* AgCdAsS₄ (I4̄): r²SCAN C13 29.40 GPa, C33 43.28 GPa, C44 14.22 GPa, νH 0.350, longitudinal acoustic velocity (polycrystalline average) 3.346 km/s, polycrystalline shear wave velocity 1.608 km/s
* Mn₂Co₃NiAu₂N (Fmm2), -2.25% biaxial strain in (001), no Poisson relaxation: r²SCAN mean NN distance 2.097 Å, shortest Co–neighbor distance in the first coordination shell 1.936 Å, maximum distance from Co to its first-shell neighbors 1.994 Å
* K2InGaTe4 (I-4), I-4 order with 33% unlike pairs: r²SCAN V/N 38.9 Å3/atom
* Sc₂InSbO₆ (R3), lattice parameters set to Sc₂BiSbO₆ values: SevenNet-0 (machine-learned potential) VRH shear modulus G 31.85 GPa, Hill Young's modulus EH 76.16 GPa, C11 117.4 GPa, C12 46.50 GPa, C13 -0.04 GPa, C33 73.77 GPa
* Sc₄IrAu₂Zn (R3̄m): BEEF-vdW electronic density of states near the Fermi level (within about 0.2 eV) 0.747 states/eV per atom
* FeCoPt₆ (I4/mmm): rMS-RPBEl net magnetic moment μ 0.83 μB per atom
* BiTe (Fm3̄m), (001) in-plane biaxial strain of -1.5%: OFR2 V/N 31.9 Å3/atom; vs experimental value: unstrained BiTe (Fm-3m): volume 33.85 Å³/atom (diffraction)
* HfZr5O6 (P-62m): HSE VRH shear modulus G 136.7 GPa, Hill Young's modulus EH 339.1 GPa, C11 384.5 GPa, C12 110.4 GPa, C13 142.3 GPa, C33 400.4 GPa
* Ga₂Al₃BAs₆ (Cm), (010) in-plane biaxial strain of +1.2%: r²SCAN effective mass of electrons 0.18 m0
* WCo₃ (P6̄m2): GGA-PBEsol unit-cell edge length a 2.613 Å, c-axis lattice parameter 8.066 Å, crystallographic density Dx 12.55 g/cc, mean NN distance 2.474 Å
* CaCuO₂ (Cmmm), +1.5% [001] uniaxial strain: r²SCAN+D3(BJ) electronic density of states near the Fermi level (within about 0.2 eV) 0.272 states/eV per atom
* fluorite-type PtSn₂ (Fm3̄m), (111) in-plane biaxial strain of +1.5%: r²SCAN+SOC electronic density of states near the Fermi level (within about 0.2 eV) 0.329 states/eV per atom, Fermi-surface average of vF 8.349 10⁵ m/s, strain energy 4.109 meV/atom, direction-averaged in-plane stress σip (positive for tension) 1.955 GPa
* FePdS₂ (P6̄m2), lattice parameters set to VPdS₂ values: MACE-MPA-0 (machine-learned potential) C44 28.39 GPa, νH 0.287, longitudinal acoustic velocity (polycrystalline average) 4.064 km/s, polycrystalline shear wave velocity 2.223 km/s, θD from the mean sound velocity 291.0 K
* CaPb₄S₅ (I4/m): r²SCAN formation energy from the elements -1.03 eV atom⁻¹
* Ti₂RuNi₂Al₅ (P4/mmm): GGA-PBEsol bulk modulus B0 146 GPa
* HfSn3S4Se2Te2 (Cm): rev-vdW-DF2 electronic density of states near the Fermi level (within about 0.4 eV) 0.285 states/eV per atom
* ZrTi₃SSe₇ (Cm), lattice parameters set to ZrSn₃SSe₇ values: rev-vdW-DF2 (remark: doubtful: the cells may differ in a second way, such as a distortion that only some of them made, so their differences needn't come from the stated change) calculated minimum direct band gap 0.256 eV
* LaAg₂Pb₂ (I4/mmm): PET-OMat-S (machine-learned potential) (remark: without LO-TO splitting) highest optical phonon frequency at Γ 132 cm-1
* Sr₃WO₆ (C2/m), +2% biaxial strain in (010), no Poisson relaxation: MS2 effective mass of electrons 0.97 m0
* MnIn₁₂ (Im3̄): r²SCAN net magnetic moment μ 0.30 μB per atom
* AuInSe2 (R-3m): PBEsol+D3(BJ) electronic density of states near the Fermi level (within about 0.2 eV) 0.505 states/eV per atom, Fermi-surface average of vF 6.426 10⁵ m/s
* CsMg₂Cd₂As₃ (P4̄m2): WC formation energy from the elements -0.47 eV atom⁻¹
* RhSi₄O₁₀ (P4/ncc): LDA+U mh* (harmonic average over directions) 3.568 m0, maximum local spin moment 1.647 μB
* SrAuAs (P6̄m2), pressure: 1.5 GPa: GGA-PBEsol electronic density of states near the Fermi level (within about 0.2 eV) 0.158 states/eV per atom
* FePd₆Sb (P4/mmm): LDA electronic density of states near the Fermi level (within about 0.2 eV) 0.823 states/eV per atom, near-EF spin polarization -43.33 %, maximum local spin moment 3.216 μB
* Mg4Ge3Se5Te2 (R3m), -2% biaxial strain in the (0001) plane: HSE calculated electronic band gap 0.85 eV
* Pb₅SSe₄ (C2/m), (001) in-plane biaxial strain of +2%: HSE calculated minimum direct band gap 0.889 eV, strain energy 6.983 meV/atom, direction-averaged in-plane stress σip (positive for tension) 1.911 GPa
* MnO (R3m): r²SCAN (remark: not the ground state) V/N 13.6 Å3/atom; vs experimental value: MnO (Fm-3m): volume 10.97 Å³/atom (diffraction)
* PdCoPt₂ (P4/mmm): r²SCAN net magnetic moment μ 0.86 μB per atom
* AlAsS₄ (I4̄): HISS+SOC C33 41.60 GPa, C44 25.14 GPa, νH 0.225, longitudinal acoustic velocity (polycrystalline average) 4.044 km/s, polycrystalline shear wave velocity 2.410 km/s, θD from the mean sound velocity 275.0 K
* Pb₆S₂SeTe₃ (C2/m), (001) in-plane biaxial strain of +0.75%: r²SCAN energy at which optical absorption first reaches 10 per micrometre 1.635 eV, reflectance (589 nm) 56.55 %, refractive index at 589 nm 6.405, extinction coefficient k at 589 nm 2.031, refractive index at 193 nm 0.880, extinction coefficient k at 193 nm 1.350
* Sn2GeSi5 (Cmm2): B3PW91 calculated electronic band gap 1.13 eV